Calculated properties

DFT (PBEsol) predicts that Ba2ZrTiO6 in P4/mmm (remark: doubtful) has an electron effective mass of 0.66 electron masses. r2SCAN meta-GGA gives a nanosheet of GeBi2Te4 (+2% uniaxial strain along the shortest lattice vector, other dimensions fixed) a hole mass (harmonic mean over directions) of 0.542 m_e, an energy relative to the unstrained cell of 2.211 meV/atom and a uniaxial stress, positive in tension of 1.635 N/m. MACE-MPA-0 (machine-learned potential) predicts that skutterudite CeRu4P12 (at a pressure of 4 GPa) has a volume of 15.2 Å³ per atom. In the lab, unstrained MgI2 (P-3m1) shows a volume of 34.18 Å³/atom (150 K, diffraction). PET-OMAD-S+D3(BJ) (machine-learned potential) predicts that CdI2-type MgI2 in P-3m1 (biaxial ε∥ = +1.6%, (0001) plane) has a volume of 31.6 Å³ per atom. PBE0@PBE gives InAl2N3 in Cm (biaxial ε∥ = -1.2%, (010) plane) a computed smallest direct gap of 3.724 eV. DFT-LDA gives Cd2SnSe2Te in I4/mmm a density of 7.067 g/cm³, a mean distance to the nearest neighbour of 2.777 Å, a lattice constant a of 4.154 Å, a lattice constant c of 17.13 Å and a mean distance from the Cd site to its 6 nearest neighbours of 2.904 Å. DFT-LDA gives CaHg2P2 in I4/mmm a density of states within about 0.2 eV of the Fermi level of 0.350 states/eV per atom. LAK predicts that TiMo in C2/m has a density of states within about 0.2 eV of the Fermi level of 1.006 states/eV per atom and a mean Fermi velocity of 3.590 10⁵ m/s. rev-vdW-DF2 gives δ-MoN in P63mc (+2% biaxial strain parallel to (0001), zero out-of-plane strain) a density of states within about 0.4 eV of the Fermi level of 0.392 states/eV per atom. Measurements on Ag (Fm-3m) find a density of 10.5 g/cm³ (bulk) and a = 4.09 Å (fcc, in calcined multiphase oxide composite powder, XRD Rietveld refinement). DFT-LDA predicts that Ag in Fm-3m has a density of 11.17 g/cm³, a mean distance to the nearest neighbour of 2.831 Å, a lattice constant a of 4.003 Å and a mean distance from the Ag site to its 12 nearest neighbours of 2.831 Å. DFT (PBEsol) predicts that delafossite ScAgO2 in R-3m has an electron effective mass of 0.58 electron masses. DFT (PBE) predicts that GeHf5N8 in I-4 (biaxial ε∥ = +2%, (001) plane) has a lattice constant a of 7.640 Å, a lattice constant c of 6.597 Å, a density of 9.291 g/cm³, a mean distance to the nearest neighbour of 1.984 Å, a shortest distance from N to its first shell of neighbours of 1.917 Å and a longest distance from N to its first shell of neighbours of 2.276 Å.